Cu2AuSiSe4 (I-42m); r²SCAN; stiffness matrix element C11: 90.6 GPa; stiffness matrix element C12: 68.9 GPa; stiffness matrix element C13: 62.5 GPa; stiffness matrix element C33: 85.8 GPa; stiffness matrix element C44: 28.6 GPa; stiffness matrix element C66: 37.8 GPa
RbMnVCl₆ (C2, monoclinic); r2SCAN+U+rVV10; E_form: -1.72 eV per atom
BiZnO3 (P-1); r²SCAN; hole mass along an axis tilted 18° from [11̄0]: 1.6 m₀; hole mass along an axis tilted 20° from [110]: 2.2 m₀; hole mass along an axis tilted 8° from [101̄]: 4.5 m₀
Tm₄Ni₂InGe₄ (C2/m, monoclinic); r²SCAN; imaginary part of the interband dielectric function at 0.5 eV: 38; imaginary part of the interband dielectric function at 0.75 eV: 22; imaginary part of the interband dielectric function at 1 eV: 24; imaginary part of the interband dielectric function at 1.25 eV: 25; imaginary part of the interband dielectric function at 1.5 eV: 22; imaginary part of the interband dielectric function at 2 eV: 21
FePTe (P21/c); r²SCAN; shear modulus: 113 GPa; E-modulus: 262 GPa; Poisson's ratio: 0.16; ρ: 7.16 g/cc; K: 129 GPa; universal anisotropy: 0.24
ThGa₂ (I4₁/amd, tetragonal); r²SCAN; mean Bader basin volume V_Bader of Th: 24.9 Å3; mean Bader basin volume V_Bader of Ga: 20.8 Å3
NaMg(SO4)F (C2/c); r²SCAN; number of 3p electrons per sulfur atom in filled states: 1.2; band center ε_3p − E_VBM of occupied S states: -6.00 eV; number of 2p electrons per oxygen atom in filled states: 5.0; band center ε_2p − E_VBM of occupied O states: -2.64 eV; number of 2p electrons per fluorine atom in filled states: 5.9; band center ε_2p − E_VBM of occupied F states: -2.68 eV
SmZnAsO (P4/nmm, tetragonal); HSE (remark: 4f levels left out); theoretical band-gap energy: 1.77 eV; vs expt.: band gap = 1.9 eV (optical)
TiW (Pmma, orthorhombic); r²SCAN; number of 3d electrons per titanium atom in filled states: 2.9; band center ε_3d − EF of occupied Ti states: -1.42 eV; number of 5d electrons per tungsten atom in filled states: 5.1; band center ε_5d − EF of occupied W states: -2.11 eV
V₆RhGe (Pm3̄, cubic); r²SCAN; mean Bader basin volume V_Bader of V: 11.3 Å3; mean Bader basin volume V_Bader of Rh: 20.3 Å3; mean Bader basin volume V_Bader of Ge: 18.4 Å3
monoclinic strontium chromate(VI); r²SCAN; Eg (r2SCAN, no SOC): 3.12 eV; vs expt.: band gap = 2.44 eV (powder, UV-visible diffuse reflectance)
Cs₃Ga₄Al₅ (I4̄m2, tetragonal); HSE; theoretical direct band gap: 0.67 eV; theoretical band gap with SOC: 0.31 eV